rhombohedral BaTiO3; DFT-r2SCAN (remark: doubtful); harmonic average of the effective mass of holes over crystal directions: 1.210 mₑ
Sr4Ti3O10 (I4/mmm), -1.6% uniaxial strain along [100]; DFT-PBEsol; harmonic average of the effective mass of holes over crystal directions: 1.436 mₑ; strain energy E_s: 2.934 meV per atom; axial stress under uniaxial loading (tensile positive): -4.581 GPa
YGaN2 (R-3m); DFT-PBEsol; harmonic average of the effective mass of holes over crystal directions: 0.671 mₑ
delafossite CuAlO2 (R-3m); WC (remark: doubtful); harmonic average of the effective mass of holes over crystal directions: 1.391 mₑ [measured: hole mass = 0.9 m_e (delafossite 3R, single crystal, in the basal plane, 300 K, ARPES)]
InAlO3 (R3c), biaxial ε_∥ = +1.5%, (0001) plane; PBE+D3; harmonic average of the effective mass of holes over crystal directions: 2.029 mₑ
ordered MoS1.75Se0.25 (P3m1), under an applied pressure of 1 GPa; GLLB-SC; harmonic average of the effective mass of holes over crystal directions: 0.955 mₑ
Li2TaNbO6 (R-3); DFT-PBEsol; harmonic average of the effective mass of holes over crystal directions: 1.706 mₑ; modulus of rigidity (Hill average): 99.43 GPa; modulus of elasticity (Hill average): 244.0 GPa; stiffness matrix element C11: 270.4 GPa; stiffness matrix element C12: 51.84 GPa
pyrite-type HAlO2; DFT-PBEsol; harmonic average of the effective mass of holes over crystal directions: 1.082 mₑ
cubic GeTiO3; DFT-PBE (remark: doubtful); harmonic average of the effective mass of holes over crystal directions: 1.504 mₑ
In3Al2GaP3As3 (Cm), -1% [001] uniaxial strain; DFT-PBEsol; harmonic average of the effective mass of holes over crystal directions: 0.167 mₑ; strain energy E_s: 0.744 meV per atom; axial stress under uniaxial loading (tensile positive): -0.955 GPa
Ga5AlN6 (R3), +0.5% [0001] uniaxial strain; DFT-PBEsol; harmonic average of the effective mass of holes over crystal directions: 0.533 mₑ; strain energy E_s: 0.285 meV per atom; axial stress under uniaxial loading (tensile positive): 1.724 GPa
Pb3Ti2SnO9 (Pm); DFT-PBE (remark: doubtful); harmonic average of the effective mass of holes over crystal directions: 0.685 mₑ
GeSi5N8 (I-4), +4.5% biaxial strain in the (100) plane, other dimensions held; DFT-r2SCAN (remark: doubtful); harmonic average of the effective mass of holes over crystal directions: 1.430 mₑ
Ti3N2O3 (Cmc2_1); AM05; harmonic average of the effective mass of holes over crystal directions: 1.769 mₑ
ordered Hf0.5Zr0.5S2 (P-3m1), -4.5% [1-100] uniaxial strain; DFT (LDA); harmonic average of the effective mass of holes over crystal directions: 0.319 mₑ
ordered Sn0.25Ge0.75O2 (Immm); DFT-PBEsol; harmonic average of the effective mass of holes over crystal directions: 1.328 mₑ
Cd2ZnS2Se (P3m1), (0001) biaxial strain, ε_∥ = +2.25%, ε_⊥ = 0; DFT (LDA); harmonic average of the effective mass of holes over crystal directions: 0.230 mₑ
MgHgSeTe (Pmm2); DFT-r2SCAN; harmonic average of the effective mass of holes over crystal directions: 0.225 mₑ
ordered MgS0.5Se0.5 (P4/mmm), -0.75% [110] uniaxial strain; DFT-r2SCAN; harmonic average of the effective mass of holes over crystal directions: 0.458 mₑ; strain energy E_s: 0.426 meV per atom; axial stress under uniaxial loading (tensile positive): -0.932 GPa
Ba4InNbO8 (C2/m), biaxial ε_∥ = +1%, (100) plane; DFT-PBE (remark: doubtful); harmonic average of the effective mass of holes over crystal directions: 1.844 mₑ
ordered In0.625Al0.375N (C2/m), biaxial ε_∥ = +0.5%, (010) plane; DFT-PBEsol; harmonic average of the effective mass of holes over crystal directions: 0.683 mₑ; strain energy E_s: 0.676 meV per atom; mean biaxial stress (tension positive): 2.139 GPa
InBiSb4Se6Te3, 2D sheet, biaxial strain ε_∥ = +2.4%; r2SCAN+D4; harmonic average of the effective mass of holes over crystal directions: 0.653 mₑ
quartz (SiO2) (P3_221), biaxial ε_∥ = -2.4%, (0001) plane; PBEsol+D3(BJ) (remark: doubtful); harmonic average of the effective mass of holes over crystal directions: 3.211 mₑ
KBa4P3O (I4/mcm); DFT-PBE; harmonic average of the effective mass of holes over crystal directions: 0.828 mₑ; modulus of rigidity (Hill average): 18.23 GPa; modulus of elasticity (Hill average): 45.59 GPa; stiffness matrix element C11: 56.57 GPa; stiffness matrix element C12: 13.26 GPa